| formula | symmetry | case | functional | remark | result | experiment |
|---|---|---|---|---|---|---|
| Al7Ti | No. 123 | (112)-oriented surface | r²SCAN | - | WF 4.22 eV | - |
| ZnFeSe2 | R3m | - | HSEsol | - | calculated Eg^dir 2.70 eV; calculated fundamental gap including spin–orbit effects 2.53 eV; calculated density 5.11 g/cc; formation energy ΔEcp relative to the most competing phases -17 meV per atom | - |
| zincblende cobalt(II) selenide | - | - | r²SCAN | - | bulk modulus K 61 GPa | - |
| CrFeO8Rb4 | No. 11 | - | r²SCAN+U | the magnetic order is undecided | magnetic moment per atom 0.14 μB per atom | - |
| Ni2SiO4 | Fd-3m | temperature: 300 | HSE06 | - | four-phonon scattering fraction for heat-carrying phonons at 300 K (BTE, HSE06) 2.9 %; Λ at κ_cum/κL = 0.5 (HSE06 phonon BTE, 300 K) 115.4 nm | - |
| I4NNbOW | No. 1 | - | r²SCAN+D4 | - | calculated density 6.19 g/cc; formation energy ΔEcp relative to the most competing phases 80 meV per atom | - |
| orthorhombic perovskite bismuth indate | No. 33 | - | r²SCAN | - | calculated density 8.73 g/cc; atomisation energy per atom 4.18 eV/atom | - |
| LiVO3 | R3c | - | an optimally tuned hybrid | - | calculated band-gap energy 3.97 eV | LiVO3 (C2/c): band gap = 3.1 eV (powder, 295 K, diffuse reflectance) |
| Ca3Pd | No. 62 | (021)-oriented surface | r²SCAN | - | WF 2.78 eV | - |
| SiC (silicon carbide) | No. 61 | carriers: both | HSE06 | - | minimum eigenvalue of the electron effective mass tensor at the HSE06 level 0.34 m0; largest principal electron effective mass (HSE06) 0.63 m0; assured HSE06 electron DOS effective mass 0.67 m0; HSE06 Fermi surface complexity factor for electrons 2.1; assured electron complexity factor (HSE06) 2.1; smallest HSE06-calculated vertical energy difference between the electron band and the next band near the CB edge 0.16 eV | - |
| Cu2HfO4 | I41/a | - | r²SCAN+U | the magnetic order is undecided | max. atomic moment 0.64 Bohr magnetons; magnetization 0.00 T; energy change from FM to the most stable non-FM ordering 0.0 meV per magnetic atom | - |
| Bi2O5Sr2 | No. 11 | - | r²SCAN | - | average volume per atom 19.0 Å³ per atom | - |
| B6Rb4Sb11 | No. 196 | - | HSE06 | - | magnetic moment per atom 0.00 μB per atom | - |
| GaSbTe4Zn4 | No. 160 | - | G₀W₀@r²SCAN (with r²SCAN's spin-orbit coupling added) | - | calculated minimum direct band gap (G0W0+SOC) 1.61 eV; calculated difference between the direct and fundamental band gaps (G0W0+SOC) 0.00 eV | - |
| Rh2Zn | No. 71 | - | r²SCAN | - | magnetic moment per atom 0.27 μB per atom | - |
| B4LiNO2Sc4 | No. 164 | - | PBEsol | - | calculated density 3.77 g/cc; formation energy ΔEcp relative to the most competing phases 29 meV per atom; Fermi-level density of states 0.18 per eV per atom | - |
| full-Heusler GeRu2Ti | - | temperature: 300 | r²SCAN | - | four-phonon (4ph) share of scattering among the phonons responsible for heat transport at 300 K from the Peierls–Boltzmann equation in r2SCAN 8.7 %; MFP below which phonons contribute 50% of κ_lat at 300 K (r²SCAN, BTE) 29.2 nm; r2SCAN gain in phonon thermal conductivity at 300 K with all elements monoisotopic 27.3 % | - |
| Ba2YNbO6 (BYNO) | No. 225 | gap: HSE06, wavelength: 193, period: 100, width: 30, height: 150 | r²SCAN with the gap of HSE06, with independent particles | - | film refractive index at 193 nm 2.31; Im(ñ) of the film at 193 nm 1.21 | - |
| Bi4Cd | No. 166 | - | r²SCAN+rVV10, from the Fermi surface | - | mean plasma energy ħω_p 5.50 eV | - |
| S5Sc4SiZr2 | No. 12 | - | r²SCAN | - | bulk modulus K 106 GPa | - |
| CsP3Rb4Sn | No. 12 | - | HSE06 | - | calculated band-gap energy 1.43 eV | - |
| Ag3BeCuSSe7Si2Zn | No. 1 | - | r²SCANh | - | calculated Eg^dir 2.28 eV; calculated density 5.20 g/cc; formation energy ΔEcp relative to the most competing phases 34 meV per atom | - |
| Cu4HfSe4 | No. 160 | - | r²SCANh | - | calculated Eg^dir 0.67 eV; calculated density 6.57 g/cc; formation energy ΔEcp relative to the most competing phases 34 meV per atom | - |
| BiScS3 | Pnma | - | HSE06 | - | calculated Eg^dir 2.29 eV | - |
| P3Pd2S | No. 60 | - | HSE06 | - | calculated band-gap energy 1.38 eV | - |
| Cu2Nb4O11 | No. 9 | - | r²SCAN+U | - | ΔEf -2.54 eV/atom | - |
| SrCaTa3NbSi8O28 | P1 | - | r²SCAN | - | average volume per atom 14.2 Å³ per atom | - |
| O2PtZn | No. 115 | - | HSE06 | - | ΔEf -0.94 eV/atom | - |
| MgIn2Te4 (magnesium indium telluride) | No. 82 | wavelength: 430, thickness: 400, diameter: 20, bias: 0.8, gap: G0W0, bands: semilocal | G₀W₀@r²SCAN, with r²SCAN's spin-orbit correction | - | calculated bandgap of the photodiode absorber 2.10 eV | - |
| (NO)(PF6) | P1 | - | r²SCAN+rVV10 | - | magnetic moment per atom 0.00 μB per atom | - |
| AlGaLi4Mg2 | No. 35 | - | phonons alone in r²SCAN, at 300 K | - | mean free path of conduction electrons at 300 K with the r2SCAN meta-GGA 14.5 nm | - |
| AlO(OH) | P21/m | - | r²SCAN | - | calculated density 3.18 g/cc; atomisation energy per atom 5.37 eV/atom | AlO(OH) (diaspore, Pnma): density = 3.4 g/cm³ (specific gravity) |